DFT results

Compound & Symmetry & Functional & Volume [Å³/atom] & experimental value \\
\hline
orthorhombic Ga$_{2}$O$_{5}$Sr$_{2}$ & Pbca & r2SCAN & 14.3 & - \\
Li2ThS3 & C2/m & r2SCAN & 21.4 & - \\
rhombohedral ordered AlSb$_{0.8}$P$_{0.2}$ & R3m & r²SCAN+rVV10 & 27.3 & - \\
orthorhombic CsHfKO$_{3}$ & Pnma & r2SCAN & 19.5 & - \\
ZrNb2Sn & P42/mmc & r2SCAN & 19.8 & - \\
cubic CaCo$_{2}$ & Fd$\bar{3}$m & r2SCAN & 15.6 & - \\
orthorhombic K$_{2}$Mo$_{3}$O$_{12}$Re & Fmmm & r2SCAN & 12.6 & - \\
orthorhombic MoO$_{6}$Sb$_{2}$ & Fmm2 & r²SCAN+U & 14.5 & MoO6Sb2 (P-1): volume = 14.04 Å³/atom (diffraction) \\
Mg3Ni20B6 & Fm-3m & r2SCAN & 9.9 & volume = 10.18 Å³/atom (diffraction) \\
tetragonal BiLa$_{2}$Li$_{3}$O$_{12}$Te$_{2}$ & I4$_{1}$22 & r2SCAN & 12.8 & - \\
orthorhombic Ba$_{3}$InP$_{3}$ & Pnma & r2SCAN & 31.8 & - \\
orthorhombic BCuF$_{5}$ & P2$_{1}$2$_{1}$2$_{1}$ & r²SCAN+U+rVV10 & 11.0 & - \\